La₂O₂Te (space group I4/mmm) (+1% biaxial strain in the (001) plane) was studied in GGA-PBE, where its lattice constant a equals 4.177 Å, its lattice constant c equals 13.10 Å, its theoretical density equals 6.357 g/cc, its avg. NN distance rNN equals 2.643 Å, its minimum distance from Te to its nearest neighbors equals 3.622 Å and its largest Te–ligand distance in the first coordination shell equals 4.451 Å. In experiments on unstrained La2O2Te (tetragonal, I4/mmm), a = 4.12, c = 13.1 Å.
Within vdW-DF-cx, beta-ClNZr is found to have a computed min. direct gap of 2.081 eV. When it is measured, the smallest direct gap is 3.4 eV (at an unstated temperature, by optical absorption).
BiO₆Sn₂Ta (space group P4/mmm) (on the lattice of Pb2BiTaO6) was studied in GGA-PBE, where its computed band gap equals 0.00 eV.
Al3P2As (space group P3m1) (+0.75% uniaxial strain along [0001]) was studied in GFN1-xTB (tight binding) (remark: without LO-TO splitting), where its ω_max(Γ) equals 408 1/cm.
Within GGA-PBE, GaN₂Sc (space group Fd3̄m) (remark: doubtful: it includes the strain energy of another functional's geometry) is found to have an enthalpy of formation of -0.92 eV/atom.
Within GGA-PBEsol, a freestanding sheet of S₆SnTaTi (+1.2% biaxial strain in its plane) is found to have a density of states within about 0.2 eV of the Fermi energy of 0.193 states/eV per atom, a strain-induced change in total energy of 2.468 meV/atom and a mean in-plane 2D stress (positive = tensile) of 0.982 N/m.
NRuZr (space group Pmn2₁) was studied in GGA-PBE, where its enthalpy of formation equals -0.57 eV/atom.
Br₄InNa (space group P3m1) (-1.5% uniaxial strain along [11-20]) was studied in SevenNet-l3i5+D3(BJ) (machine-learned potential), where its lowest zone-center optical phonon frequency (negative if imaginary) equals 39.46 1/cm.
Al₂Ga₃InP₆ (space group Pm) was studied in SevenNet-l3i5 (machine-learned potential), where its lowest zone-center optical phonon frequency (negative if imaginary) equals 64.00 1/cm.
Within GGA-PBE, VNbC2 (space group P-6m2) (-1% biaxial strain in the (0001) plane) is found to have a volume per atom of 10.1 Å³ per atom.
O₅TiW (space group Pmc2₁) (+2% biaxial strain in the (001) plane, other dimensions held) was studied in GGA-PBE, where its avg. NN distance rNN equals 1.819 Å, its minimum distance from W to its nearest neighbors equals 1.750 Å and its largest W–ligand distance in the first coordination shell equals 1.944 Å.
27R-CSi was studied in AM05, where its computed band gap equals 1.91 eV. As measured, CSi (4H, P63mc) has a band gap of 3.2 eV (300 K).
AlSiW₆ (space group Pm3̄) was studied in GGA-PBE, where its enthalpy of formation equals -0.06 eV/atom.
Within GGA-PBEsol, hexagonal diamond Sn (remark: doubtful) is found to have a theoretical density of 5.659 g/cc. In the lab, Sn (A5, I41/amd) shows a density of 7.3 g/cm³ (298 K).
Within GLLB-SC, BaSrHf2O6 (space group Imm2) (at 20 GPa) is found to have a computed min. direct gap of 7.126 eV.
Within LDA, Ag₄ClI₃ (space group P3m1) is found to have a computed min. direct gap of 0.853 eV.
CuRuRhNi (space group F-43m) was studied in r²SCAN, where its density of states within about 0.2 eV of the Fermi energy equals 0.974 states/eV per atom and its mean magnitude of the group velocity on the Fermi surface equals 1.920 10⁵ m/s.
GeO₈Si₃ (space group Cmmm) (+2.4% biaxial strain in the (001) plane) was studied in SevenNet-0 (machine-learned potential), where its volume per atom equals 8.7 Å³ per atom.
Within PBE+U, Al₂Gd₅Ru₃ (space group I2₁3) is found to have an enthalpy of formation of -0.41 eV/atom.
Within r²SCAN, a freestanding sheet of Hf₃S₈Ti is found to have an E_vac − E_CBM of 5.63 eV.
Within GGA-PBE, B₂MoRe (space group I4₁md) is found to have a volume per atom of 10.3 Å³ per atom.
MnFeNi6 (space group P4/mmm) (+0.8% biaxial strain in the (001) plane) was studied in MEAM (force field), where its strain-induced change in total energy equals 0.965 meV/atom and its mean biaxial stress (tension positive) equals 1.702 GPa.
CuGaSTe (space group Pm) was studied in PET-OMat-S (machine-learned potential), where its lowest zone-center optical phonon frequency (negative if imaginary) equals 40.33 1/cm.
Within r²SCAN, AlGa₃N₄ (space group Amm2) (+2% uniaxial strain along [010], other dimensions held) is found to have an effective mass of electrons of 0.20 m_e.